Crystal; Space group; System; expt.; Theory; Calculated band gap [eV]
V6PtAl; Pm-3; -; -; HSE12s; 0.00
Nb2RuNi; P4/mmm; in the unit cell of W2RuNi; -; HSE06; 0.00
LiAgAl2S4; I-4; -; -; HSEsol; 3.90
CuBS2; I-42d; biaxially strained by +1% in the (110) plane; CuBS2 (I-42d): optical gap = 3.61 eV (at an unstated temperature, by diffuse reflectance, on a powder); evGW0@r2SCAN; 2.54
ordered Sn0.25Ge0.75; I-42d; -; -; LDA; 0.00
Cd3PBrI2; Pm; -; -; HSE06; 2.13
Pt2Al; I4/mmm; -; -; HSE06; 0.00
trigonal silver(I) dicyanamide; P3_121; [1-100] axis strained by +3%, remaining dimensions unchanged; -; mTASK; 4.82
TiPtSi; F-43m; biaxially strained by +3% in the (110) plane; -; r2SCAN; 0.81
rhombohedral potassium niobium oxide; -; -; -; LDA; 2.29
Nb6AlIn2C3; Cm; -; -; HSE06; 0.00
Sc2IrCu; Fm-3m; biaxially strained by +2.4% in the (110) plane; -; revTPSS; 0.00